CrRh2Co in I4/mmm / HSE12s / calculated electronic band gap 0.00 eV
Cs2CaCl2I2 in I4/mmm, (100) surface plane, 10.8 Å film / HSE03 / calculated electronic band gap 4.54 eV
rock-salt scandium monoselenide, (110) surface plane, 15.3 Å film / DFT (PBEsol) / calculated electronic band gap 0.00 eV
LaAu2GaSi in P4/nmm, (100) surface plane, 10.8 Å film / hybrid DFT (HSE06) / calculated electronic band gap 0.00 eV
SrMg2P2O8 in P-3, (10-11) surface plane, 3.9 Å film / DFT (PBEsol) / calculated electronic band gap 4.06 eV
ordered BaPdSe1.5S0.5 in Pm / DFT (PBEsol) (remark: doubtful: the gap is so narrow that the bands may be crossed or inverted) / calculated electronic band gap 0.13 eV
Zr6Al2P in P-62m, (10-10) surface plane, 6.5 Å film / hybrid DFT (HSE06) / calculated electronic band gap 0.00 eV
HfPd4Zn5 in P4/mmm / HISS / calculated electronic band gap 0.00 eV
Al2V2O7 in C2/c, (001) surface plane, 4.8 Å film / hybrid DFT (HSE06) / calculated electronic band gap 2.98 eV
Pd3Ni2 in C2/c, (010) surface, 13.1 Å film / hybrid DFT (HSE06) / calculated electronic band gap 0.00 eV
platinum in Fm-3m, (311) surface plane, 3.5 Å film / BEEF-vdW / calculated electronic band gap 0.00 eV [lab value: bulk Pt (Fm-3m): band gap 0 eV (a metal, no gap)]
SrBe2PAs in I4mm, (100) surface plane, 7.4 Å film / HSE03 (remark: doubtful: the cells may differ in a second way, such as a distortion that only some of them made, so their differences needn't come from the stated change) / calculated electronic band gap 1.21 eV